First-principles data

| compound | symmetry | case | experimental value | theory | calculated band gap [eV] |
|---|---|---|---|---|---|
| rocksalt sodium bromide | - | under biaxial strain of +1.2% in the (001) plane | unstrained NaBr (NaCl structure, Fm-3m): band gap = 7.5 eV | GW (G0W0 from LDA) | 6.43 |
| sodium yttrium fluoride | No. 166 | - | - | GW (G0W0 from PBEsol) | 10.58 |
| CaInGe | P-62m | on the lattice of CaCdGe | - | r2SCAN | 0.00 |
| PtCu4 | R-3m | +1.5% biaxial strain in the (0001) plane, other dimensions held | - | r2SCAN | 0.00 |
| Sc3AlN4 | No. 12 | - | - | AM05 | 0.21 |
| Sn2CSi5 | No. 35 | at a pressure of 3 GPa | - | revTPSS | 0.00 |
| NbCrN2 | No. 123 | [100] axis strained uniaxially by +1.5% | - | r2SCAN | 0.00 |
| Pb2P2S7 | No. 5 | - | - | PBE | 1.69 |
| rutile germanium dioxide | - | under biaxial strain of +0.5% in the (001) plane | unstrained GeO2 (rutile, P42/mnm): band gap = 4.68 eV (10 K, optical absorption) | PBEsol | 1.51 |
| TiSiC2 | R3m | +0.75% biaxial strain in the (0001) plane | - | PBE | 1.31 |
| CuAu-type InGaP2 | - | under biaxial strain of +3% in the (001) plane | unstrained Ga0.5In0.5P (alloy, F-43m): band gap = 1.85 eV (direct) | PW91 | 0.51 |
| Sn2GeSi | No. 25 | ε = -2.25% along [100], all other strain components zero | - | PBE | 0.00 |
| Ga4P2AsSb | No. 25 | at the lattice parameters of In4P2AsSb | - | PW91 | 0.00 |
| Ba3ZrOsO7 | I4mm | - | - | HSE06 | 0.00 |
| Mg2AsBr | No. 160 | at a pressure of 8 GPa | - | GW (G0W0 from PBEsol) | 1.04 |
| LiFe2ZnAs2 | P4mm | - | - | PBEsol | 0.00 |